compound & symmetry & expt. & theory & remark & result \\
\hline
Ti3Se4 & P63/m & - & DFT-r2SCAN & - & largest atomic moment 0.60 μB; magnetisation 0.00 T; size of the spin polarisation at Fermi level 9 %; lead of parallel spins over the best other order -4 meV per magnetic atom \\
vanadium(IV) oxide & C2, #5 & - & r²SCAN+U & - & largest atomic moment 0.84 μB; magnetisation 0.34 T; lead of parallel spins over the best other order 3 meV per magnetic atom \\
VCo4Be3 & R-3m, #166 & - & DFT-r2SCAN & the magnetic order is undecided & largest atomic moment 0.27 μB; magnetisation 0.00 T; size of the spin polarisation at Fermi level 0.00 %; lead of parallel spins over the best other order 0.0 meV per magnetic atom \\
SrCaMnO4 & I4mm, #107 & - & r²SCAN+U & - & largest atomic moment 2.51 μB; magnetisation 0.00 T; lead of parallel spins over the best other order -61 meV per magnetic atom \\
NdScSi & I4/mmm, #139 & - & DFT-r2SCAN & 4f moments left out & largest atomic moment 0.25 μB; magnetisation 0.16 T; size of the spin polarisation at Fermi level 44 %; lead of parallel spins over the best other order 13 meV per magnetic atom \\
FeCo7 & Fm-3m & - & DFT-r2SCAN & - & largest atomic moment 2.93 μB; magnetisation 2.06 T; size of the spin polarisation at Fermi level 59 %; lead of parallel spins over the best other order 161 meV per magnetic atom \\
Mg2VO3 & P-3m1, #164 & - & r²SCAN+U & - & largest atomic moment 2.18 μB; magnetisation 0.00 T; lead of parallel spins over the best other order -272 meV per magnetic atom \\
Ce3Pt3Bi4 & I-43d & - & DFT-r2SCAN & the magnetic order is undecided & largest atomic moment 0.85 μB; magnetisation 0.04 T; size of the spin polarisation at Fermi level 11 %; lead of parallel spins over the best other order -52 meV per magnetic atom \\
CaMn2As2 & P-3m1, #164 & - & DFT-r2SCAN & - & largest atomic moment 4.05 μB; magnetisation 0.00 T; lead of parallel spins over the best other order -329 meV per magnetic atom \\
Sr(VO)2(PO4)2 & Fdd2, #43 & ordered moment 0.9 μB (powder, for V, 1.8 K, saturation magnetization per V) & r²SCAN+U & the magnetic order is undecided & largest atomic moment 0.75 μB; magnetisation 0.14 T; lead of parallel spins over the best other order 0.0 meV per magnetic atom \\
Ce2NiRu3Si4 & P-4m2 & - & DFT-r2SCAN & the magnetic order is undecided & largest atomic moment 0.78 μB; magnetisation 0.14 T; size of the spin polarisation at Fermi level 17 %; lead of parallel spins over the best other order 0.0 meV per magnetic atom \\
FeCrTeO6 & P-42_1m, #113 & - & DFT-r2SCAN & - & largest atomic moment 3.89 μB; magnetisation 0.00 T; lead of parallel spins over the best other order -83 meV per magnetic atom \\
HfMoN2 & P63/mmc & - & DFT-HSE06 & - & largest atomic moment 0.66 μB; magnetisation 0.27 T \\
MnNiP & Pnma & - & DFT-r2SCAN & - & largest atomic moment 3.45 μB; magnetisation 0.00 T; size of the spin polarisation at Fermi level 0.00 %; lead of parallel spins over the best other order -60 meV per magnetic atom \\
Fe13Pt3 & Pm-3m, #221 & - & DFT-r2SCAN & - & largest atomic moment 3.08 μB; magnetisation 2.24 T; size of the spin polarisation at Fermi level 43 %; lead of parallel spins over the best other order 119 meV per magnetic atom \\
discandium carbide & P-3m1, #164 & - & r²SCAN+D4 & - & largest atomic moment 0.10 μB; magnetisation 0.00 T; size of the spin polarisation at Fermi level 0.00 %; lead of parallel spins over the best other order -26 meV per magnetic atom \\
Tb4FeGa12 & Im-3m, #229 & - & DFT-r2SCAN & 4f moments left out & largest atomic moment 2.36 μB; magnetisation 0.07 T; size of the spin polarisation at Fermi level 36 %; lead of parallel spins over the best other order 39 meV per magnetic atom \\
Ti4VGe3 & I4/mcm, #140 & - & DFT-r2SCAN & - & largest atomic moment 0.90 μB; magnetisation 0.00 T; size of the spin polarisation at Fermi level 0.00 %; lead of parallel spins over the best other order -27 meV per magnetic atom \\
Ni3WO6 & R-3, #148 & - & r²SCAN+U & - & largest atomic moment 1.68 μB; magnetisation 0.00 T; lead of parallel spins over the best other order -4 meV per magnetic atom \\
V2Cu & P2_1/m, #11 & - & DFT-r2SCAN & - & largest atomic moment 1.02 μB; magnetisation 0.00 T; size of the spin polarisation at Fermi level 0.00 %; lead of parallel spins over the best other order -38 meV per magnetic atom \\
Er2FeGe4 & Amm2 & - & r²SCAN+rVV10 & 4f moments left out & largest atomic moment 1.95 μB; magnetisation 0.00 T; size of the spin polarisation at Fermi level 0.00 %; lead of parallel spins over the best other order -69 meV per magnetic atom \\
rhombohedral lanthanum iron oxide & - & LaFeO3 (Pnma): ordered moment 4.4 μB (for Fe, at 110 K, by neutron diffraction, on a polycrystal); LaFeO3 (orthoferrite (perovskite), Pnma): saturation magnetisation 0.00829 T (298 K, weak net moment of canted antiferromagnet) & r²SCAN+U & - & largest atomic moment 3.92 μB; magnetisation 0.00 T; lead of parallel spins over the best other order -252 meV per magnetic atom \\
CdCr4Se8 & F-43m, #216 & - & DFT-r2SCAN & - & largest atomic moment 2.83 μB; magnetisation 0.40 T; size of the spin polarisation at Fermi level 50 %; lead of parallel spins over the best other order 53 meV per magnetic atom \\
SrZnCr(PO4)2 & P-1, #2 & - & r²SCAN+U & - & largest atomic moment 3.07 μB; magnetisation 0.00 T; lead of parallel spins over the best other order -46 meV per magnetic atom \\
MnFe3Ga2 & C2/c, #15 & - & DFT-r2SCAN & - & largest atomic moment 3.12 μB; magnetisation 1.54 T; size of the spin polarisation at Fermi level 11 %; lead of parallel spins over the best other order 74 meV per magnetic atom \\
Ti4TaAl3 & P4/mmm, #123 & - & DFT-r2SCAN & the magnetic order is undecided & largest atomic moment 0.24 μB; magnetisation 0.00 T; size of the spin polarisation at Fermi level 0.00 %; lead of parallel spins over the best other order -1 meV per magnetic atom \\
Ca3Cr2Si4O14 & C2/c, #15 & - & DFT-r2SCAN & - & largest atomic moment 2.31 μB; magnetisation 0.00 T; lead of parallel spins over the best other order -14 meV per magnetic atom \\
osmium(VI) oxide & Fd-3m, #227 & - & DFT-r2SCAN & - & largest atomic moment 0.52 μB; magnetisation 0.00 T; size of the spin polarisation at Fermi level 0.00 %; lead of parallel spins over the best other order -34.1 meV per magnetic atom \\
Ni15PtGe4 & P4/mmm, #123 & - & DFT-r2SCAN & the magnetic order is undecided & largest atomic moment 0.64 μB; magnetisation 0.22 T; size of the spin polarisation at Fermi level 67 %; lead of parallel spins over the best other order 1 meV per magnetic atom \\
CaCoN & P4_2/mmc, #131 & - & DFT-r2SCAN & - & largest atomic moment 1.41 μB; magnetisation 0.00 T; lead of parallel spins over the best other order -249 meV per magnetic atom \\
CaMnGe & P4/nmm & ordered moment 3.34 μB (powder, for Mn, neutron diffraction) & DFT-r2SCAN & - & largest atomic moment 3.91 μB; magnetisation 0.00 T; lead of parallel spins over the best other order -322 meV per magnetic atom \\
Zr6MnBi2 & P-62m, #189 & - & DFT-r2SCAN & - & largest atomic moment 3.02 μB; magnetisation 0.00 T; size of the spin polarisation at Fermi level 0.00 %; lead of parallel spins over the best other order -15 meV per magnetic atom \\